monoclinic NiWO4; N12 (remark: not the ground state); largest atomic spin magnetic moment 1.503 μ_B [experiment: ordered moment 2.25 μB (for Ni, by neutron diffraction, on a single crystal)]
Hf5MnSb2 (space group I4/mcm), (101) face, 7.3 Å thick layer; DFT (PBEsol); average DOS within approximately ±0.2 eV of the Fermi level 0.945 states/eV per atom; largest atomic spin magnetic moment 0.000 μ_B
La3Pt2Ge4 (space group C2/m); DFT (PBEsol); bulk modulus B 93 GPa
V3S2 (space group I4/mmm); rVV10; average DOS within approximately ±0.2 eV of the Fermi level 0.712 states/eV per atom; arithmetic mean of the Voigt and Reuss shear moduli 46.94 GPa; Young's modulus (Voigt–Reuss–Hill average) 117.0 GPa; C11 297.2 GPa; C12 78.20 GPa; C13 17.08 GPa
CaLa5 (space group P4/mmm); HSEsol; average DOS within approximately ±0.2 eV of the Fermi level 1.238 states/eV per atom
Ca6PdSb2 (space group P-62m), Sn substituting for Sb, 16.7% Sn; DFT (PBEsol); average DOS within approximately ±0.4 eV of the Fermi level 0.629 states/eV per atom
AlZrTaO6 (space group P4_2nm), (100) face, 7.0 Å thick layer; DFT (LDA); E_vac − E_VBM 7.7 eV
β-LiPb, neutral Li-on-Pb antisite defect, 32-atom supercell; MS0; average DOS within approximately ±0.4 eV of the Fermi level 0.343 states/eV per atom
ordered TiSi0.5Ge1.5 (space group C222), Al dopant on a Si site, 1 out of 6; DFT (r2SCAN); average DOS within approximately ±0.4 eV of the Fermi level 0.385 states/eV per atom
TiPdSi (space group Pnma), (110) face, 4.8 Å thick layer; hybrid DFT (HSE06); workfunction 4.4 eV
InAl2NAs2 (space group Cm), (010) face, 3.7 Å thick layer; DFT (r2SCAN); E_vac − E_VBM 5.8 eV
SrPuO4 (space group R-3m), N dopant on an O site (4-fold site), 1 out of 16; DFT (r2SCAN) (remark: doubtful: the cells may be in different spin or electronic states, so their differences needn't come from the stated change); average DOS within approximately ±0.4 eV of the Fermi level 0.170 states/eV per atom; largest atomic spin magnetic moment 1.962 μ_B
GaAl2As3 (space group P6_3mc), Si dopant on an As site (next to 4 Al), 1 out of 24; r2SCAN+D3(BJ)-ATM (remark: doubtful: the moment doesn't fit the electron count, so bands are partly filled on this k-mesh); net magnetic moment of the simulation cell (spin only) 0.554 μ_B; largest atomic spin magnetic moment 0.116 μ_B
Ti2Mo2C3 (space group R-3m), neutral vacant Mo site, 28-atom supercell; AM05; average DOS within approximately ±0.4 eV of the Fermi level 0.393 states/eV per atom
Pd2PtAgO6 (space group Cmmm); OFR2; calculated band-gap energy 0.0 eV
InAlGaNAs2 (space group P1); PET-OMat-S (machine-learned potential); energy relative to the composition-weighted average of InAl2NAs2 and InGa2NAs2 in their Cm forms 11.67 meV per atom
Ba2IrO6 (space group P6_3mc); r2SCAN+SOC; average DOS within approximately ±0.4 eV of the Fermi level 0.529 states/eV per atom
V2Ir3Al (space group P4/mmm), Ge dopant on an Al site, 1 out of 4; hybrid DFT (HSE06); substitution energy E_sub 1.6 eV
Li3Ta2NbCo3Al3 (space group Imm2); hybrid DFT (HSE06); arithmetic mean of the Voigt and Reuss shear moduli 113.9 GPa; Young's modulus (Voigt–Reuss–Hill average) 278.6 GPa; energy relative to the composition-weighted average of LiTaCoAl and LiNbCoAl in their F-43m forms -0.285 meV per atom; ν_VRH 0.223; speed of sound (longitudinal, polycrystalline) 6.329 km s⁻¹; aggregate shear-wave velocity VS 3.777 km s⁻¹
CdSn3Se4 (space group P4/mmm); DFT (r2SCAN); calculated band-gap energy 0.0 eV
TiCoPtAl (space group I-4m2), Ta substituting for Ti, 1 in 8; hybrid DFT (HSE06); substitution energy E_sub 1.3 eV
Hf3AlCN (space group P-3m1), neutral native Hf interstitial, 48-atom supercell, elemental reference states; hybrid DFT (HSE06) (remark: doubtful: it includes the strain energy of another functional's geometry); energy of formation 2.3 eV
Fr5AgSb2 (space group R-3m), Sn dopant on a Sb site, 1 out of 8; rSCAN; calculated gap between the highest occupied and lowest unoccupied levels 0.000 eV
Rh3Pt (space group I4/mmm), (100) face, 5.7 Å thick layer; HISS; calculated band-gap energy 0.0 eV
W2Mo2S5Te3 (space group P3m1), neutral Te vacancy (site 1 of 3), 48-atom cell; rVV10; net magnetic moment of the simulation cell (spin only) 0.088 μ_B; largest atomic spin magnetic moment 0.021 μ_B
rocksaline MgMoN2, Sc dopant on a Mg site, 25% Sc-doped; DFT (r2SCAN) (remark: doubtful: the k-mesh, or the interpolation on it, may be too coarse); average bond length at the dopant site (6 nearest neighbors) 2.178 Å
K5AuBi2 (space group R-3m), neutral Au-on-Bi antisite, 32-atom cell; DFT (r2SCAN) (remark: doubtful: the moment doesn't fit the electron count, so bands are partly filled on this k-mesh); net magnetic moment of the simulation cell (spin only) 1.5 μ_B; largest atomic spin magnetic moment 0.086 μ_B
MoVS3Se (space group P1), Ta dopant on a Mo site (next to 4 S and 2 Se), 1 out of 4; TASK; average DOS within approximately ±0.4 eV of the Fermi level 0.287 states/eV per atom; spin polarization near EF -43.37 %; net magnetic moment of the simulation cell (spin only) 4.243 μ_B; largest atomic spin magnetic moment 1.298 μ_B
SrMg2I6, Br dopant on an I site (next to 2 Mg and 1 Sr) in a sheet, 1 out of 18; DFT (r2SCAN); substitution energy E_sub -0.6 eV
Hg2ZnS3 (space group Cmc21); PBEsol+SOC (remark: doubtful: it includes the strain energy of another functional's geometry); heat of formation -0.4 eV atom⁻¹
ordered Ba0.5Sr0.5Te (space group R-3m), (11-20) face, 9.6 Å thick layer; DFT (r2SCAN); calculated band-gap energy 2.0 eV
Fe2Co3 (space group R-3m), (0001) face, 12.1 Å thick layer; DFT (PBEsol); mean nearest-neighbour (NN) spacing 2.349 Å; extent of the slab's atomic coordinates along the surface normal 10.99 Å; smallest interatomic separation 2.264 Å